DFT results

With DFT-PBEsol, we obtain for Al3Ga2As3Sb2 (R3m, no. 160) (+2% biaxial strain in the (11-20) plane) an a-axis length of 4.202 Å, a lattice parameter c of 51.95 Å, a ρ_calc of 4.390 g/cm³, a ⟨dNN⟩ of 2.535 Å, a min. As–1NN distance of 2.488 Å and a longest center-to-vertex distance in the As coordination polyhedron of 2.556 Å.
Calculations on RuRe (P3m1, no. 156) (-1.5% biaxial strain in the (0001) plane) with DFT-PBEsol yield an a-axis length of 2.685 Å, a lattice parameter c of 21.86 Å, a ρ_calc of 17.48 g/cm³, a ⟨dNN⟩ of 2.663 Å, a min. Re–1NN distance of 2.644 Å and a longest center-to-vertex distance in the Re coordination polyhedron of 2.756 Å.
With DFT-PBE, we obtain for K3S2O (P3, no. 143) (-1.6% biaxial strain in the (0001) plane) an a-axis length of 8.123 Å, a lattice parameter c of 5.603 Å, a ρ_calc of 2.048 g/cm³, a ⟨dNN⟩ of 2.297 Å, a min. K–1NN distance of 2.688 Å and a longest center-to-vertex distance in the K coordination polyhedron of 2.798 Å.
Calculations on In2AuSb2 (P-1, no. 2) (+1.5% biaxial strain in the (001) plane) with DFT-PBEsol yield an a-axis length of 6.599 Å, a unit-cell parameter b of 6.654 Å, a lattice parameter c of 6.579 Å, a ρ_calc of 8.893 g/cm³, a ⟨dNN⟩ of 2.864 Å and a min. In–1NN distance of 2.869 Å.
Calculations on bismuth sulfide (Pnma, no. 62) (+2% uniaxial strain along [010]) with PBE+D3(BJ) yield an a-axis length of 11.06 Å, a unit-cell parameter b of 4.056 Å, a lattice parameter c of 10.88 Å, a ρ_calc of 6.994 g/cm³, a ⟨dNN⟩ of 2.689 Å and a min. Bi–1NN distance of 2.636 Å. Experiment gives Bi2S3 (Pnma) a = 11.354, b = 3.991, c = 11.188 Å (diffraction, on the paper's own axes). Experiment gives unstrained Bi2S3 (orthorhombic, Pnma) a density of 6.78 g/cm³ (298 K).
With DFT-PBEsol, we obtain for monoclinic CoGe (C2/m) (-2.4% biaxial strain in the (001) plane) an a-axis length of 11.25 Å, a unit-cell parameter b of 3.623 Å, a lattice parameter c of 4.950 Å, a ρ_calc of 8.787 g/cm³, a ⟨dNN⟩ of 2.336 Å and a min. Ge–1NN distance of 2.316 Å. Experimentally, CoGe (C2/m) has a = 11.65, b = 3.807, c = 4.945 Å (on the paper's own axes). Experimentally, unstrained CoGe (Ni3Sn4 type, C2/m) has a density of 8.24 g/cm³ (pycnometric).
Calculations on CoLuSi (Pnma, no. 62) with DFT-PBE yield an a-axis length of 6.668 Å, a unit-cell parameter b of 4.097 Å and a lattice parameter c of 6.972 Å.
With DFT-PBE, we obtain for zinc blende ZnSe (F-43m, no. 216) (+2% biaxial strain in the (111) plane) an a-axis length of 5.791 Å, a ρ_calc of 4.939 g/cm³, a ⟨dNN⟩ of 2.486 Å, a min. Se–1NN distance of 2.486 Å, a longest center-to-vertex distance in the Se coordination polyhedron of 2.515 Å and an out-of-plane strain ε⊥ for the (111) orientation of -1.179 %. In experiments on unstrained ZnSe (cF8, F-43m), a = 5.66 Å. In experiments on unstrained ZnSe (cubic, F-43m), the density is 5.3 g/cm³.